First-principles data

rhombohedral VTe2H (space group R3m), freestanding sheet, 3 layers thick
functional: r2SCAN+D3(BJ)
electron affinity: 4.1 eV

orthorhombic Ni2Mn3Cr (space group Amm2)
functional: DFT (PBEsol)
mean distance from Mn to its 12 nearest neighbours: 2.450 Å

hexagonal ZnIrLa (space group P-6m2)
functional: PET-OMat-S (machine-learned potential)
formation energy: -0.6 eV/atom

Mg2Sc4Sn3Si (space group Amm2)
functional: DFT (PBEsol)
formation energy: -0.6 eV/atom

tetragonal Ga2PBi (space group I-42d), P_Bi^{0} defect, periodic cell with 32 atoms
functional: hybrid DFT (HSE06)
calculated widest gap near the Fermi level: 0.454 eV
calculated gap between filled and empty levels: 0.454 eV

MgNi4Ag4 (space group I4/mmm)
functional: DFT (r2SCAN)
density of states within about 0.4 eV of the Fermi level: 0.721 states/eV per atom
spin polarisation near the Fermi level: -51.11 %
largest spin moment on one atom: 0.518 μB

orthorhombic ZnHgTe2 (100) (space group Pna2_1), film thickness 7.7 Å
functional: hybrid DFT (HSE06)
calculated band gap: 1.9 eV

rhombohedral Sn4NiPd2 (10-11) (space group R-3m), film thickness 10.8 Å
functional: hybrid DFT (HSE06)
density of states within about 0.2 eV of the Fermi level: 0.384 states/eV per atom

AgH3NBr (space group P21/m)
functional: hybrid DFT (HSE06)
volume: 16 Å³/atom
experiment: volume 13.75 Å³/atom (100 K, diffraction)

L12 SnPd3 (space group Pm-3m), Sc_Pd defect, substituted fraction x = 1/24
functional: DFT (PBEsol)
substitution energy: -1.1 eV

tetragonal CuAu (100) (space group I4_1/amd), film thickness 11.3 Å
functional: EAM (force field)
surface energy: 1.5 J/m2

rhombohedral Pt2CoRh (11-20) (space group R-3m), film thickness 5.4 Å
functional: PBEsol+DMFT
largest lasting moment of a d shell in the paramagnet: 1.628 μB
largest instantaneous moment of a d shell: 1.928 μB
mass enhancement of the quasiparticles: 2.900

monoclinic W2TaS3Se3 (space group Cm)
functional: HSE06+D3(BJ)
density of states within about 0.2 eV of the Fermi level: 0.236 states/eV per atom

monoclinic In4Sr3Ge2 (010) (space group C2/m), film thickness 4.6 Å
functional: DFT (r2SCAN)
density of states within about 0.2 eV of the Fermi level: 0.767 states/eV per atom

monoclinic Ga2LaSr (010) (space group P2_1/m), film thickness 4.3 Å
functional: r2SCAN+SOC
remark: doubtful
density of states within about 0.2 eV of the Fermi level: 0.654 states/eV per atom

monoclinic Ga2Co (space group P2_1/m), Al_Ga defect (11-fold site), substituted fraction x = 1/24
functional: r2SCAN+SOC
remark: doubtful: it includes the strain energy of another functional's geometry
substitution energy: -0.4 eV